First-principles data

Within r2SCAN+U+rVV10, CsCoO₂ (C2/c, No. 15) is found to have a mean atomic volume of 20 Å³/atom.
LiCoF₄ (Pnc2, No. 30) was studied in r2SCAN+U, where its mean atomic volume equals 10 Å³/atom. Measurements on LiCoF4 (P21/c) find a volume of 10.61 Å³/atom (diffraction).
YReOs (P3m1, No. 156) was studied in r²SCAN, where its mean atomic volume equals 18 Å³/atom.
Within GGA-PBE, Ti3Mn6ZnAl2 (Immm) is found to have a mean atomic volume of 13 Å³/atom.